Computed values

In the lab, CaO (Fm-3m) shows a volume of 13.97 Å³/atom (293 K, diffraction).
Q: What does r2SCAN+U+rVV10 give for rock-salt CaO (no spin)?
A: The atomic volume is 13.7 Å^3/atom.

Task: estimate the r2SCAN meta-GGA result for Ca3Ga3N5 in P-1.
Answer: atomic volume 13.8 Å^3/atom

Experiment gives LaP (Fm-3m) a volume of 27.18 Å³/atom (diffraction).
Task: estimate the r2SCAN meta-GGA result for NaCl-type LaP.
Answer: atomic volume 28.0 Å^3/atom

Q: What does HSEsol give for BaRh₂Si₉ in C2/c?
A: The atomic volume is 16.8 Å^3/atom.